{"compound": "paraelectric LN", "system": "-1.5% equibiaxial strain in (0001)", "method": "HSE06@PBE", "computed energy band gap [eV]": 4.66, "experimental value": "unstrained LiNbO3 (R3c): band gap 3.88 eV (UV absorption edge)"}
{"compound": "trigonal In₃PSb₂", "space_group": "P3m1, no. 156", "method": "PBEsol+D3(BJ)", "remark": "doubtful: it includes the strain energy of another functional's geometry", "E_form [eV/atom]": 0.00}
{"compound": "NiSb2", "space_group": "Pnnm", "system": "-1.2% biaxial strain in the (001) plane", "method": "PBE", "maximum first-shell Ni–neighbour separation r_max [Å]": 2.590, "strain along the (001) plane normal [%]": 1.018}
{"compound": "AlGaB2P4", "space_group": "P-42m", "method": "SCAN", "computed energy band gap [eV]": 1.01}
{"compound": "orthorhombic HgCd₃Se₂Te₂", "space_group": "Pmm2, no. 25", "method": "PBE+D3", "remark": "without LO-TO splitting", "highest Γ-point phonon frequency [cm^-1]": 185}
{"compound": "rhombohedral GaBi (gallium bismuthide)", "space_group": "R3̄m, no. 166", "method": "PBE", "DOS near EF (about ±0.2 eV) [states/eV per atom]": 0.530}
{"compound": "RuCoCuAl", "space_group": "F-43m", "method": "PBEsol", "total magnetic moment per atom [μB/atom]": 0.36}
{"compound": "monoclinic Sn₅Ge₃C₂", "space_group": "Cm, no. 8", "method": "PBE", "remark": "doubtful", "DOS near EF (about ±0.2 eV) [states/eV per atom]": 0.118}
{"compound": "tetragonal SnZrBa₂O₆", "space_group": "P4/mmm, no. 123", "method": "PBE", "remark": "without LO-TO splitting", "highest Γ-point phonon frequency [cm^-1]": 672}
{"compound": "tetragonal AlGa₂P₃", "space_group": "I4̄m2, no. 119", "system": "pressure: 4 GPa", "method": "PBE0@PBE", "computed minimum direct band gap [eV]": 3.127}
{"compound": "hexagonal Pd₅Ba", "space_group": "P6/mmm, no. 191", "method": "LDA", "DOS near EF (about ±0.2 eV) [states/eV per atom]": 0.895}
{"compound": "rhombohedral Al₂PAs", "space_group": "R3m, no. 160", "method": "PBEsol", "bulk modulus K [GPa]": 79}
{"compound": "Sc2AlN3", "space_group": "C2/m", "method": "WC", "computed energy band gap [eV]": 0.20}
{"compound": "rhombohedral Ga₃InSb₄", "space_group": "R3m, no. 160", "method": "PBE", "remark": "without LO-TO splitting", "highest Γ-point phonon frequency [cm^-1]": 201}
{"compound": "Al4PAs3", "space_group": "Pmm2", "method": "PET-MAD-S 1.6 (machine-learned potential)", "E_form [eV/atom]": -0.64}
{"compound": "orthorhombic SnTiBa₂O₆", "space_group": "Pmm2, no. 25", "system": "pressure: 6 GPa", "method": "PBE", "lattice constant a [Å]": 4.062, "lattice parameter b [Å]": 8.079, "c lattice constant [Å]": 4.109, "D_calc [g/cm³]": 6.615, "average distance from each atom to its closest neighbor [Å]": 2.137, "shortest Sn nearest-neighbour distance [Å]": 2.031}